r2SCAN gives Y3AgZn2 (P4/mmm, no. 123) a basal-plane ρ_e-ph at 300 K of 42.91 μΩ cm, a phonon-limited electrical resistivity ρ_c at 300 K of 58.04 μΩ cm, a λ_ep of 0.488 and a mean free path l_e of conduction electrons at 300 K of 3.447 nm.
PBEsol gives Ir2RhPt (Pmm2, no. 25) (remark: without LO-TO splitting) an ω_max(Γ) of 220 cm⁻¹.
GFN1-xTB (tight binding) predicts that Al4BAs5 (R3m, no. 160) (remark: without LO-TO splitting) has an ω_max(Γ) of 570 cm⁻¹.
r2SCAN+rVV10 gives NiMoO3 (R-3) (+2% biaxial strain in the (0001) plane, other dimensions held) a magnetization M of 0.2 μB/atom.
PBEsol gives Sc3LiIn3Si2 (P-62m, no. 189) a K_0 of 77 GPa.
LDA predicts that WC-type MoC (+3% biaxial strain parallel to (10-10), zero out-of-plane strain) has a N(E) within ~0.2 eV of E_F of 0.224 states/eV per atom, an average electron speed at the Fermi level of 5.272 10⁵ m/s, a strain energy E_s of 52.53 meV per atom and a mean biaxial stress (tension positive) of 26.12 GPa.
PBEsol predicts that Ba5In (P4/mmm, no. 123) ((100)-plane biaxial strain: +1.2%) has a calculated band-gap energy of 0.0 eV.
rSCAN gives CuNb2Sb3 (P-4m2, no. 115) (remark: doubtful: it includes the strain energy of another functional's geometry) a heat of formation of -0.2 eV/atom.
PET-OMat-S (machine-learned potential) gives Mn3Cu (Pm-3m) a heat of formation of 0.1 eV/atom.
PBEsol+D3(BJ) gives CdTe a volume of 33 Å³/atom. Experimentally, it has a volume of 34.01 Å³/atom (diffraction).
PBEsol+SOC predicts that Au2AgAl (P4/mmm) has a N(E) within ~0.2 eV of E_F of 0.271 states/eV per atom.
SevenNet-0 (machine-learned potential) gives LiLa2CuO2S2 (P-4m2) a K_0 of 75 GPa.
HSE06 gives Ta2RhNiCu2Al2 (P-4m2, no. 115) a calculated band-gap energy of 0.0 eV.
LDA predicts that AlB2-type ScB2 (P6/mmm, no. 191) (ε_[0001] = +3%, uniaxial) (remark: without LO-TO splitting) has an ω_max(Γ) of 794 cm⁻¹.
revTPSS predicts that AgSbTe (C2/c, no. 15) (remark: doubtful: it includes the strain energy of another functional's geometry) has a heat of formation of 0.0 eV/atom.
optB86b-vdW gives ordered Zr0.5Hf0.5GeSb (P4mm, no. 99) a heat of formation of -0.6 eV/atom.
PBEsol predicts that Ag3NbS2Te2 (C2, no. 5) (remark: doubtful: the gap is so narrow that the bands may be inverted) has a m_h* (harmonic average over directions) of 0.652 m₀.
WC gives VB2 (R-3m) (-0.8% uniaxial strain along [0001]) a calculated band-gap energy of 0.0 eV. When unstrained VB2 (P6/mmm) is measured, the band gap is 0 eV (a metal, no gap).
HSE06 predicts that Pt2Si (I4/mmm, no. 139) ((100)-plane biaxial strain: -1.2%) (remark: without LO-TO splitting) has an ω_max(Γ) of 342 cm⁻¹.
rVV10 gives TlInH2S2 (P-1, no. 2) a m_h* (harmonic average over directions) of 1.779 m₀, an isotropic shear modulus μ (Hill approximation) of 5.52 GPa, an E_Hill of 14.52 GPa, a highest phonon frequency at q = 0 for the cell used in the calculation of 4248 cm⁻¹, an InHS–TlHS mixing energy (P-1 endmembers as reference) of -22.37 meV per atom and a Poisson's ratio (Voigt–Reuss–Hill average) of 0.314.
PET-OMat-S (machine-learned potential) gives ordered In0.25Al0.75As0.25Sb0.75 (Amm2, no. 38) an isotropic shear modulus μ (Hill approximation) of 26.72 GPa, an E_Hill of 67.81 GPa, a Poisson's ratio (Voigt–Reuss–Hill average) of 0.269, an empirically estimated Vickers hardness of 4.035 GPa, an isotropic aggregate V_P of 4.380 km s⁻¹ and a transverse sound velocity v_t of the polycrystalline aggregate of 2.463 km s⁻¹.
PBEsol gives Hf3Rh6Zn2Ga (Immm) (at 15 GPa) (remark: without LO-TO splitting) an ω_max(Γ) of 240 cm⁻¹.
PBEsol+U gives ZnAl2SeS3 (Cm) a calculated band-gap energy of 2.5 eV.
r2SCAN+rVV10 gives NaSnBr3 (Cmc21, no. 36) an a-axis length of 4.258 Å, a cell parameter along the b axis of 20.44 Å, a length of lattice vector c of 7.258 Å, a D_calc of 4.011 g/cc, a mean nearest-neighbour distance of 2.852 Å and a minimum distance from Sn to its nearest neighbors of 2.711 Å.